{"compound": "PtNi3Si4", "space_group": "R3, no. 146", "method": "SevenNet-0 (machine-learned potential)", "volume [Å³/atom]": 12.3}
{"compound": "B4SbP3", "space_group": "P-43m", "system": "+2% biaxial strain in the (110) plane", "method": "PET-OMat-S (machine-learned potential)", "volume [Å³/atom]": 13.7}
{"compound": "rock-salt ZrN", "system": "under uniaxial strain of +2% in the [110] direction", "method": "PET-OMAD-S (machine-learned potential)", "volume [Å³/atom]": 11.9, "lab value": "unstrained ZrN (Fm-3m): volume 11.99 Å³/atom (diffraction)"}
{"compound": "Li2AsCl", "space_group": "P-6m2, no. 187", "system": "under 6 GPa pressure", "method": "DFT (r2SCAN)", "volume [Å³/atom]": 16.2}
{"compound": "AlB7P8", "space_group": "Imm2, no. 44", "method": "GFN1-xTB (tight binding)", "volume [Å³/atom]": 16.5}
{"compound": "MgZnO2", "space_group": "Pmmn, no. 59", "system": "under uniaxial strain of +2.4% in the [001] direction", "method": "rigid-ion Morse (force field)", "volume [Å³/atom]": 9.4}
{"compound": "NbC", "space_group": "P-6m2, no. 187", "method": "DFT (PBE)", "volume [Å³/atom]": 11.6, "lab value": "NbC (Fm-3m): volume 11.16 Å³/atom (diffraction)"}
{"compound": "AgHgClBr", "space_group": "P3m1", "method": "PET-OMat-S (machine-learned potential)", "volume [Å³/atom]": 33.0}
{"compound": "alpha-GeTe", "space_group": "R3m, no. 160", "method": "DFT (PBEsol)", "volume [Å³/atom]": 26.2, "lab value": "GeTe (Fm-3m): volume 26.81 Å³/atom (diffraction)"}
{"compound": "ZnCdAl", "space_group": "P4mm", "system": "-2% uniaxial strain along [110]", "method": "PET-OMat-S (machine-learned potential)", "volume [Å³/atom]": 19.1}
{"compound": "body-centered cubic Al", "method": "PET-MAD-S 1.6 (machine-learned potential)", "volume [Å³/atom]": 16.2, "lab value": "Al (Fm-3m): volume 16.41 Å³/atom (diffraction)"}
{"compound": "Ta3VO10", "space_group": "Amm2", "system": "+0.8% biaxial strain in the (001) plane", "method": "DFT (r2SCAN)", "volume [Å³/atom]": 16.4}
{"compound": "TaNbWC3", "space_group": "P-62m, no. 189", "method": "DFT (PBE)", "volume [Å³/atom]": 11.8}
{"compound": "Mg3HgO4", "space_group": "Cmmm, no. 65", "system": "biaxially strained by -1.5% in the (100) plane", "method": "SCAN", "volume [Å³/atom]": 10.5}
{"compound": "Ba2TiSnO6", "space_group": "P4/mmm", "system": "-0.8% biaxial strain in the (100) plane", "method": "DFT (r2SCAN)", "volume [Å³/atom]": 13.3}
{"compound": "Rb3Ni2ZnF9", "space_group": "P4/mmm", "method": "PBE+U", "volume [Å³/atom]": 14.3}
{"compound": "BaSrGe2O6", "space_group": "P4/mmm", "method": "MACE-MPA-0 (machine-learned potential)", "volume [Å³/atom]": 12.0}
{"compound": "GaAlP2", "space_group": "R3m, no. 160", "method": "r2SCAN+D3(BJ)", "volume [Å³/atom]": 20.4}
{"compound": "Nb2Mo2SSe7", "space_group": "P3m1, no. 156", "method": "PBE+D3(BJ)", "volume [Å³/atom]": 20.1}
{"compound": "ZrNbCN", "space_group": "P4/mmm, no. 123", "method": "PET-OMAD-S (machine-learned potential)", "volume [Å³/atom]": 11.5}
{"compound": "La2ScLuO6", "space_group": "P3m1", "method": "vdW-DF2", "volume [Å³/atom]": 15.4}
{"compound": "NbW3Se8", "space_group": "Pmm2, no. 25", "method": "GFN1-xTB (tight binding)", "volume [Å³/atom]": 18.5}
{"compound": "LaOBiTe2", "space_group": "P4/nmm, no. 129", "method": "DFT (LDA)", "volume [Å³/atom]": 27.7}
{"compound": "γ-AlH3", "system": "under uniaxial strain of +2% in the [100] direction", "method": "RPBE", "volume [Å³/atom]": 10.1, "lab value": "unstrained AlH3 (Pnnm): volume 9.52 Å³/atom (293 K, diffraction)"}